Calculations on the neutral point defect V_{Si} (site 5 of 6) in trigonal Si₂CGe (P3m1) (36-atom host supercell) with GFN1-xTB (tight binding) yield an electronic DOS in a window of about ±0.4 eV centered on the Fermi energy of 0.167 states/eV per atom.
With GGA-PBE, we obtain for orthorhombic TiGe₃O₈ (Cmmm) a computed largest gap near EF of 1.562 eV and a computed electronic gap between occupied and empty levels of 1.562 eV.
Calculations on the rutile-type ZrO₂(001) surface (t_film = 6.5 Å) with LAK (remark: doubtful: it includes the strain energy of another functional's geometry) yield a surface energy γ of 1.6 J m-2. Experiment gives ZrO2 (phase not stated) a mean surface energy of 0.6 J/m².
Calculations on the point defect Al_{Si} in rhombohedral HfSiC₂ (R3m) (1 out of 7) with GGA-PBE (remark: doubtful: it includes the strain energy of another functional's geometry) yield an energy of substitution of 0.7 eV.
Calculations on the neutral point defect V_{Al} (site 1 of 2) in defect chalcopyrite ZnAl₂Se₄ (35-atom host supercell) with GGA-PBE yield a mean radial shift ⟨Δr⟩ of the defect's first neighbours (negative if inward) of -0.021 Å and a largest displacement of a host atom of 0.071 Å.
With GGA-PBE, we obtain for In2PSb (P3m1) (remark: doubtful) a C44 of 18.52 GPa, a ν_VRH of 0.289, a hardness (Vickers, empirical estimate) of 3.298 GPa, a longitudinal sound speed in the polycrystalline material of 3.812 km/s, a polycrystalline transverse sound velocity of 2.075 km/s and a Debye temperature ΘD from the average sound velocity of 218.7 K.
With GGA-PBEsol, we obtain for the trigonal ordered Mg₀.₂₅Zn₀.₇₅S(112̄0) surface (P3m1) (t_film = 5.7 Å) a VBM depth below vacuum of 6.2 eV.
Calculations on Nb substituting for Ti in ZrTiO4 (Pmma) (25% Nb) with GGA-PBE (remark: doubtful) yield a net magnetic moment of the simulation cell (spin only) of 0.250 μ_B and a maximum spin magnetic moment on a single atom of 0.092 μ_B.
Calculations on the hcp Hf(101̄0) surface (P6₃/mmc) (t_film = 10.9 Å) with GGA-PBE yield a WF of 4.0 eV. As measured, Hf (P63/mmc) has a work function of 3.65 eV (polycrystal, preferred literature value).
Calculations on the rhombohedral ordered CdSe₀.₂Te₀.₈(010) surface (R3m) (t_film = 9.1 Å) with GGA-PBEsol yield a computed E_gap of 1.4 eV. Measurements on bulk CdSe0.2Te0.8 (alloy, F-43m) find a band gap of 1.43 eV (photoluminescence).
Calculations on the neutral point defect V_{N} (site 4 of 6) in trigonal InGa₃Al₂N₆ (P3m1) (36-atom host supercell) with PBEsol+D3 (remark: doubtful) yield a net magnetic moment of the simulation cell (spin only) of 0.945 μ_B.
With GGA-PBEsol, we obtain for a neutral Se vacancy (site 5 of 5) in Cd6SSe5 (Cm) (24-atom cell, from the pure elements) (remark: doubtful: it relaxed to a cell whose proportions differ from the given one's by over 8%) a defect formation energy of 2.6 eV.
Calculations on a neutral S vacancy (site 2 of 2) in Mg2SSe (R3m) (32-atom cell, from the pure elements) with DFT-LDA (remark: doubtful: it includes the strain energy of another functional's geometry) yield a defect formation energy of 4.4 eV.
With SCAN, we obtain for orthorhombic ordered Ga₀.₅Sc₀.₂₅In₀.₂₅N (Pmmm) an electronic DOS in a window of about ±0.4 eV centered on the Fermi energy of 0.043 states/eV per atom.
Calculations on the (100) surface of Co2NiSi6 (I4/mmm) (5.7 Å film) with GGA-PBE yield a WF of 4.9 eV.
Calculations on the rock-salt NiO(001) surface (t_film = 6.1 Å) with GGA-PBEsol (remark: not the ground state) yield a surface energy γ of 0.7 J m-2.
With DFT-LDA, we obtain for the point defect Nb_{Si} in stishovite (SiO₂) (1 out of 8) (remark: doubtful) an energy of substitution of 2.9 eV.
Calculations on monoclinic ordered Ge₀.₃₇₅Sn₀.₂₅Si₀.₃₇₅ (Cm) with GGA-PBE yield a computed E_gap of 0.0 eV.
Calculations on the point defect Cs_{Rb} in Laves phase RbBi₂ (1 out of 8) with PET-OMat-S (machine-learned potential) yield an energy of substitution of 0.0 eV.
Calculations on the 4H-Ag(0001) surface (P6₃/mmc) (t_film = 4.7 Å) with PET-OMat-S (machine-learned potential) yield a surface energy γ of 0.7 J m-2. Experimentally, Ag (Fm-3m) has a mean surface energy of 1.086 J/m².
Calculations on the neutral point defect V_{O} (site 6 of 8) in triclinic ordered Mg₀.₅Cd₀.₂₅Zn₀.₂₅O (P1) (32-atom host supercell, chemical potentials taken from the elemental phases) with GGA-PBE yield a defect formation energy of 4.7 eV.
Calculations on the (110) surface of zinc-blende InSb (F-43m) (13.8 Å film) with PET-OMat-S (machine-learned potential) yield a surface energy γ of 0.3 J m-2.
Calculations on the (010) surface of Ta2O5 (Cmmm) (6.5 Å film) with WC (remark: doubtful: it includes the strain energy of another functional's geometry) yield a surface energy γ of 0.8 J m-2.
Calculations on orthorhombic Ca₂MgPtPd (Imm2) with GGA-PBE yield a ΔEf of -0.8 eV atom⁻¹.